First-principles data

NiPt2 [R-3m]; r²SCAN; mean atomic volume 14.2 Å³ per atom
yttrium sulfide Y3S4 [I4/mmm]; r²SCAN; mean atomic volume 23.7 Å³ per atom
Tb2Ge2O7 (terbium pyrogermanate) [P1]; r²SCAN+rVV10; mean atomic volume 12.6 Å³ per atom [experiment: Tb2Ge2O7 (P41212): volume = 13.32 Å³/atom (diffraction)]
Zr-In-Bi compound Zr5InBi3 [P6_3/mcm]; r²SCAN; mean atomic volume 23.1 Å³ per atom
iron chromium oxide Fe2Cr3O12 [R-3]; r²SCAN+U; mean atomic volume 15.1 Å³ per atom
rubidium sodium copper phosphide RbNaCuP [Pmmn]; r²SCAN; mean atomic volume 24.7 Å³ per atom
Ag2Cd2P3S9 [C2]; HSE06; mean atomic volume 24.3 Å³ per atom
gold nickel germanide Au2NiGe [P2_1], non-spin-polarized; r²SCAN; mean atomic volume 15.8 Å³ per atom
Sc-Ru-Al compound Sc2RuAl3 [P6_3/mmc]; r²SCAN; mean atomic volume 17.2 Å³ per atom
zirconium selenide ZrSe5 [Cmcm]; rev-vdW-DF2; mean atomic volume 26.2 Å³ per atom
platinum silicide Pt4Si [Cmmm]; LDA; mean atomic volume 14.9 Å³ per atom
Al35BN36 [P3m1]; r²SCAN; mean atomic volume 10.3 Å³ per atom
Hf6InN [R-3]; r²SCAN; mean atomic volume 19.6 Å³ per atom
ZnSCl2 [R3]; r²SCAN; mean atomic volume 28.5 Å³ per atom
potassium gadolinium hafnium oxide KGdHfO4 [Pbcm]; r²SCAN; mean atomic volume 15.2 Å³ per atom
potassium scandium protactinium sulfide KSc2PaS4 [R-3m]; r²SCAN; mean atomic volume 20.9 Å³ per atom